Calculated properties

r²SCAN predicts that V3PtN (space group Pm-3m) has a ν_VRH of 0.310, a longitudinal wave speed cL in a polycrystal of 6.508 km/s, a vt (polycrystal) of 3.418 km/s and a θD from the mean sound velocity of 497.1 K.

PET-MAD-S 1.6 (machine-learned potential) predicts that Ta7In (space group Fm-3m) has a min. optical phonon freq. at Γ (imag. as negative) of 68.17 1/cm.

HSE06 gives AgKH2 (space group C2/m) a formation energy from the elements of -0.07 eV per atom.

optB88-vdW predicts that ZnSc2La (space group P4/mmm) has a mean density of states in a window of roughly ±0.2 eV centred on EF of 1.330 states/eV per atom.

rev-vdW-DF2 predicts that Al2GaAs2P (space group Cm) has a mean atomic volume of 22.4 Å^3/atom.

PET-OMat-S (machine-learned potential) predicts that MoVN2 (space group Amm2) has a formation energy from the elements of -0.86 eV per atom.

r²SCAN predicts that PtGdMgGe2 (space group I-4m2) has a vt (polycrystal) of 2.502 km/s and a θD from the mean sound velocity of 311.4 K.

MACE-MPA-0 (machine-learned potential) predicts that Cu3RbSSe (space group P3m1) has a mean atomic volume of 26.7 Å^3/atom.

PBEsol predicts that KRb3SeSO6 (space group P3m1) (remark: doubtful) has a CBM effective mass of 2.43 m_e.

optB86b-vdW predicts that kawazulite (Bi2Te2Se) has a mean atomic volume of 32.7 Å^3/atom.

r²SCAN predicts that ordered Sr0.75Ca0.25Se (space group Cmmm) has a hole conductivity effective mass (directional harmonic mean) of 0.457 m_e and a maximum zone-centre vibrational frequency of the computational cell of 200.3 1/cm.

PBEsol gives Ni2SmP2 (space group Fmmm) ((001) in-plane biaxial strain of +3%) a first-shell Ni bond distance (max.) of 2.285 Å and a perpendicular strain ε⊥ along the (001) normal of -2.429 %.

r2SCAN+D3(BJ) gives W2MoN6 (space group C222) a maximum zone-centre vibrational frequency of the computational cell of 1198 1/cm and a mixing enthalpy with respect to P6422 WN2 and P6422 MoN2 of 2.905 meV atom⁻¹.

WC gives Zr2Ge (space group P4/nmm) a mean density of states in a window of roughly ±0.4 eV centred on EF of 0.730 states/eV per atom.

HSE06 predicts that LaTeF (space group P63/mmc) (cell parameters taken from LaSeF) has a computed minimum direct band gap of 1.412 eV.

r²SCAN predicts that MgHfCuZn (space group F-43m) has a mean density of states in a window of roughly ±0.2 eV centred on EF of 0.370 states/eV per atom, a Fermi velocity averaged over the Fermi surface of 6.755 10⁵ m/s, an unscreened plasma energy averaged over polarisation directions of 5.534 eV and a (ρλ)_avg over directions of 11.76 10⁻¹⁶ Ω m².

r2SCAN+D3(BJ)-ATM predicts that InCaO2I (space group C2/m) has a hole conductivity effective mass (directional harmonic mean) of 0.953 m_e.

vdW-DF-cx predicts that Ni4PdFe (space group F-43m) has a mean atomic volume of 11.6 Å^3/atom.

r²SCAN predicts that RuIr (space group R-3m) has an electrical resistivity at 300 K of 6.6 μΩ-cm.

r²SCAN predicts that Pb3SnO4 (space group I4mm) (remark: without LO-TO splitting) has a maximum zone-center phonon frequency (no LO-TO splitting) of 503 1/cm.

r²SCAN gives Zn2MgS2Se (space group I-4m2) (strained +2.25% in shear between [110] and [001]) a mean nearest-neighbour (NN) spacing of 2.383 Å, a minimum first-shell distance around Zn of 2.358 Å and a first-shell Zn bond distance (max.) of 2.444 Å.

PBEsol gives KRbN2F (space group C2/m) a longitudinal wave speed cL in a polycrystal of 3.761 km/s, a vt (polycrystal) of 2.073 km/s and a θD from the mean sound velocity of 255.2 K.

SOGGA gives HgZn4Te5 (space group P3m1) a formation energy from the elements of -0.28 eV per atom.

HSE06 predicts that Sn2Rh3Ca (space group P6mm) (remark: doubtful) has a mean density of states in a window of roughly ±0.2 eV centred on EF of 0.267 states/eV per atom.

HSE06+BSE gives AlVO4 (aluminium orthovanadate) (space group P2/c) an exciton binding energy (lowest direct state) of 0.440 eV and an excitation energy of the lowest-lying bright excitonic state of 2.405 eV.

r²SCAN gives Rh2W3Ta (space group Cmmm) a mean atomic volume of 15.4 Å^3/atom.

HSE06+D3 predicts that beta-gallium monoselenide (space group P63/mmc) (+1.5% [1-100] uniaxial strain) has a computed minimum direct band gap of 1.785 eV, an E(ε) − E(0) of 1.903 meV atom⁻¹ and a σ_uniaxial (tensile > 0) of 1.341 GPa. In the lab, unstrained GaSe (P63/mmc) shows a smallest direct gap of 1.97 eV (powder, diffuse reflectance).

r²SCAN gives PbRhNb (space group F-43m) (cell parameters taken from NbRhSn) a computed electronic band gap of 1.05 eV.

r²SCAN predicts that AuTlI2 (space group C2/m) (-0.5% [001] uniaxial strain) has a lattice constant b of 6.188 Å, a cell length c of 6.341 Å, a calculated density of 6.416 g/cm³, a mean nearest-neighbour (NN) spacing of 2.725 Å, a minimum first-shell distance around I of 2.576 Å and a first-shell I bond distance (max.) of 2.576 Å.

r²SCAN gives Cd2SnO4 (dicadmium stannate) (space group C2/m) a min. optical phonon freq. at Γ (imag. as negative) of 75.20 1/cm, a directionally averaged lattice thermal conductivity κL at 300 K of 6.010 W/(m K) and a direction-averaged lattice contribution to the thermal conductivity at 300 K with every element isotopically pure of 6.064 W/(m K).

HSE06 predicts that Ga2Ru (space group Fddd) has a computed electronic band gap of 0.61 eV. When it is measured, the band gap is 0.42 eV (thermal gap).

r2SCAN+D3(BJ)-ATM predicts that ThCa2S4 (space group Cmmm) has a total (electronic + ionic) dielectric constant of 10.9.